Crystal  Symmetry  Case  Method  Work function [eV]  experiment
(010)-oriented orthorhombic RuTe2 surface  -  9.6 Å thick film  DFT-PBE  4.6  -
SbNbSe4  P2/m, monoclinic  2D slab, 1-layer slab  DFT-PBE  5.3  -
(010)-oriented PtNiSi2 surface  Pmc21, orthorhombic  17.6 Å thick film  r²SCAN+SOC  4.7  -
AlNi  -  thin film exposing the (110) face, ~10 Å thick  DFT-r2SCAN  4.9  -
PtPdSi  C2/m  (010) surface, 3.9 Å film  DFT-PBEsol  5.2  -
AlZr  P-6m2  (11-20) surface, 10.8 Å film  DFT-PBE  3.2  -
(001)-oriented alpha-Fe surface  -  17.0 Å thick film  DFT-PBE  3.9  work function = 4.68 eV (bcc, single crystal, (001) face)
RuNi  -  thin film exposing the (101) face, ~8 Å thick ({111} of the parent cubic lattice), outermost Ni replaced by Al  PBE+SOC  4.6  -
(11-20)-oriented SrGaAl surface  P-6m2, hexagonal  6.6 Å thick film  DFT-PBEsol  3.5  -
tetragonal FeTe  -  2D slab, 1-layer slab  DFT (LDA)  4.4  FeTe (P4/nmm): work function = 4.43 eV (film, 10 layers, (001) face, UPS)
(10-10)-oriented CV2 surface  P-3m1, trigonal  12.4 Å thick film  DFT-PBE  3.2  -
AlSb  -  (110) film, about 8 Å thick, with P for the outermost Sb  DFT-HSE06  5.2  -
LaC2  -  (110) film, about 14 Å thick, with Y for the outermost La  DFT-r2SCAN  2.7  -
(010)-oriented HfZrTiN3 surface  Imm2, orthorhombic  6.7 Å thick film  DFT-PBE  2.4  -
(001)-oriented TiNbN2 surface  I41/amd, tetragonal  8.6 Å thick film  optB86b-vdW  3.1  -
(11-20)-oriented NiGe surface  R-3m, rhombohedral  9.8 Å thick film  PW91  4.6  -